Computed values

## Fe2Ge3 (P-4c2, no. 116)
BEEF-vdW results
magnetic moment per atom: 0.00 μB/atom

## CoCO3 (R-3c)
AM05 results
magnetic moment per atom: 0.60 μB/atom

## pseudo-hollandite TlCr5Se8
rev-vdW-DF2 results
magnetic moment per atom: 0.21 μB/atom

## orthoferrite SmFeO3
PBE0 results
remark: in its own antiferromagnetic order; 4f moments left out
magnetic moment per atom: 0.00 μB/atom
experiment: saturation moment per atom 0.0082 μB (orthoferrite, in a saturating field, weak ferromagnetic moment of canted antiferromagnet)

## alpha-Sc
SCAN results
magnetic moment per atom: 0.65 μB/atom

## FePS3 (C2/m, no. 12)
vdW-DF2 results
remark: in its own antiferromagnetic order
magnetic moment per atom: 0.00 μB/atom

## magnetite (Fe3O4)
RPBE results
magnetic moment per atom: 0.57 μB/atom
experiment: saturation moment per atom 0.583 μB (magnetite, saturation moment per formula unit)

## TaCl3 (C2/m, no. 12)
r²SCANh results
magnetic moment per atom: 0.00 μB/atom

## L21 Cu2MnAl
BLYP results
magnetic moment per atom: 0.87 μB/atom
experiment: saturation moment per atom 0.9 μB

## CoNb2O6 (Pbcn, no. 60)
RPBE results
magnetic moment per atom: 0.33 μB/atom

## TiOBr (Pmmn, no. 59)
HSEsol results
remark: in its own antiferromagnetic order
magnetic moment per atom: 0.00 μB/atom

## LaOs2 (P63/mmc)
revPBE results
magnetic moment per atom: 0.00 μB/atom

## L12 FePt3
r²SCANh results
magnetic moment per atom: 1.31 μB/atom
experiment: Fe0.25Pt0.75 (alloy, Fm-3m): saturation moment per atom 0.94 μB (4.2 K, magnetization)

## cubic pyrochlore Cd2Re2O7
MS2 results
remark: in its own antiferromagnetic order
magnetic moment per atom: 0.00 μB/atom

## MnPSe3 (R-3)
revPBE+D3 results
remark: D3 may have made this false; in its own antiferromagnetic order
magnetic moment per atom: 0.00 μB/atom

## Co3Al2Si3O12 (Ia-3d, no. 230)
BEEF-vdW results
remark: in its own antiferromagnetic order
magnetic moment per atom: 0.00 μB/atom

## rhodochrosite (MnCO3)
r²SCAN0 results
remark: in its own antiferromagnetic order
magnetic moment per atom: 0.00 μB/atom

## NaV2O4 (C2/c, no. 15)
RPBE results
magnetic moment per atom: 0.43 μB/atom

## VAu2 (Cmcm, no. 63)
DFT (PBE) results
remark: in its own antiferromagnetic order
magnetic moment per atom: 0.00 μB/atom

## L12 Fe3Pt
vdW-DF3-opt2 results
magnetic moment per atom: 2.08 μB/atom
experiment: saturation moment per atom 2.24 μB (Cu3Au type, 0 K, ordered state)

## IrSi3 (P63mc)
MS2 results
magnetic moment per atom: 0.00 μB/atom

## MAX-phase Cr2AlC
r²SCAN0 results
magnetic moment per atom: 1.44 μB/atom

## Sc5Pb3 (P6_3/mcm, no. 193)
LAK results
magnetic moment per atom: 0.00 μB/atom

## La3Ni (Pnma, no. 62)
r2SCAN meta-GGA results
magnetic moment per atom: 0.11 μB/atom

## blythite (Mn5Si3O12)
PBE+D3 results
remark: D3 may have made this false; in its own antiferromagnetic order
magnetic moment per atom: 0.00 μB/atom

## Mn4Nb2O9 (P-3c1, no. 165)
B3LYP results
remark: in its own antiferromagnetic order
magnetic moment per atom: 0.00 μB/atom

## Ba3NiTa2O9 (P-3m1)
DFT (PBE) results
remark: in its own antiferromagnetic order
magnetic moment per atom: 0.00 μB/atom

## GdSi (Pnma)
optB88-vdW results
remark: in its own antiferromagnetic order
magnetic moment per atom: 0.00 μB/atom
experiment: saturation moment per atom 3.65 μB (single crystal, in a saturating field, 4.2 K, pulsed-field magnetization up to 40 T)

## cubic perovskite TlMnCl3 (Pm-3m, no. 221)
rev-vdW-DF2 results
remark: in its own antiferromagnetic order
magnetic moment per atom: 0.00 μB/atom

## Co3O4 (Fd-3m)
BEEF-vdW results
remark: in its own antiferromagnetic order
magnetic moment per atom: 0.00 μB/atom

## TmFeO3 (Pnma, no. 62)
PBE0 results
remark: in its own antiferromagnetic order; 4f moments left out
magnetic moment per atom: 0.00 μB/atom

## BaMn2P2 (I4/mmm, no. 139)
r²SCAN+D3 results
remark: in its own antiferromagnetic order
magnetic moment per atom: 0.00 μB/atom